DFT results

When orthorhombic Sn$_{2}$CSe$_{6}$ in #21 is calculated with LDA, the cell volume per atom is 31.8 Å³ per atom.

When Si5CGe4 in Imm2 is calculated with GFN1-xTB (tight binding), the cell volume per atom is 20.1 Å³ per atom.

We ran PBEsol on GeSi3 in P2/m (-1.6% biaxial strain in the (100) plane) and found that its cell volume per atom is 20.1 Å³ per atom.

When tetragonal MgTe$_{3}$ in #113 (-3% (001) biaxial strain) is calculated with PET-MAD-S 1.6 (machine-learned potential), the cell volume per atom is 33.9 Å³ per atom.

We ran PBE on hexagonal Li$_{4}$InGe in #187 and found that its cell volume per atom is 17.3 Å³ per atom.

In experiments on ZnTe (F-43m), the volume is 28.22 Å³/atom (diffraction). We ran Stillinger-Weber (force field) on hexagonal ZnTe in #186 and found that its cell volume per atom is 28.4 Å³ per atom.

We ran PET-OMat-S (machine-learned potential) on TiSiC2 in P3m1 (+2% biaxial strain in the (0001) plane) and found that its cell volume per atom is 12.1 Å³ per atom.

When trigonal ordered Sc$_{0.25}$Al$_{0.75}$N in #156 is calculated with SevenNet-0 (machine-learned potential), the cell volume per atom is 11.5 Å³ per atom.